First-principles data

crystal, symmetry, system, method, calculated electronic band gap [eV], experiment
trigonal WMoS₃Se, P3m1, under uniaxial strain of -4.5% in the [0001] direction, PBE, 0.42, -
BiAsSe₂Te, -, "nanosheet, -1% equibiaxial in-plane strain", HSE03, 1.31, -
Hg2STe, P3m1, -, B3PW91, 0.00, -
In2CO, R-3m, -, PW91, 0.00, -
InTe, P-6m2, on the lattice of InSe, HSE06@PBE, 0.48, "unstrained InTe (I4/mcm): band gap = 0.22 eV (polycrystal, optical absorption)"
orthorhombic GeZrTi₂O₈, Cmm2, -, GW (G0W0 from PBEsol), 3.19, -
tetragonal PbSi₉, I4̄, [110]–[001] shear strain: +5.4%, HSE06@PBE, 0.62, -
rhombohedral GeSi₉, R3m, "biaxial ε_∥ = +3%, (0001) plane", LDA, 0.23, -
Li2ZnTiH8, P-1, at 10 GPa, PBE, 0.00, -
Rb2PtC2, P-3m1, -, r2SCAN+rVV10, 1.18, -
orthorhombic Zn₅S₃SeTe, Imm2, "biaxial ε_∥ = -1.5%, (001) plane", HSE06, 2.00, -
orthorhombic NbW, Cmm2, -, PW91, 0.00, -
orthorhombic ScInN₂, Pmm2, "biaxial ε_∥ = -0.75%, (001) plane", PBEsol, 1.30, -
hexagonal MoCu₅, P6₃22, -, r2SCAN, 0.00, -
orthorhombic SnSi₁₁, C222, "biaxial ε_∥ = -1.5%, (001) plane", GFN1-xTB (tight binding), 0.00, -
trigonal MgZnO₂, P3m1, -, HSE06@PBE, 3.30, "MgZnO2 (alloy, P63mc): band gap = 4.5 eV (film)"
orthorhombic Ga₄Al₂P₅As, Pmm2, -, r2SCAN0+D4, 2.94, -
cubic STO, Pm3̄m, -, HSE06, 3.30, "band gap = 3.2 eV (powder, photoelectrochemical photocurrent spectrum)"
NbMoS3Se, P3m1, at 6 GPa, optB88-vdW, 0.00, -
tetragonal titanium dioxide, P4₂/nmc, using the HfO₂ cell parameters, r2SCANh, 3.00, "unstrained TiO2 (anatase, I41/amd): band gap = 3.3 eV (powder, UV-vis diffuse reflectance)"
tetragonal niobium arsenide, I4₁md, "biaxial ε_∥ = +1%, (001) plane", LDA, 0.00, "unstrained NbAs (I41md): band gap = 0 eV (a metal, no gap)"
cubic La₂ScAlO₆, Fm3̄m, using the La₂FeAlO₆ cell parameters, PBE, 3.39, -
orthorhombic ZrCr₃N₄, Cmmm, at 9 gigapascals, r2SCAN, 0.00, -
3C-SiC, F-43m, "+3% uniaxial strain along [110], other dimensions held", r2SCAN, 1.54, "unstrained SiC (3C, F-43m): band gap = 2.2 eV (298 K)"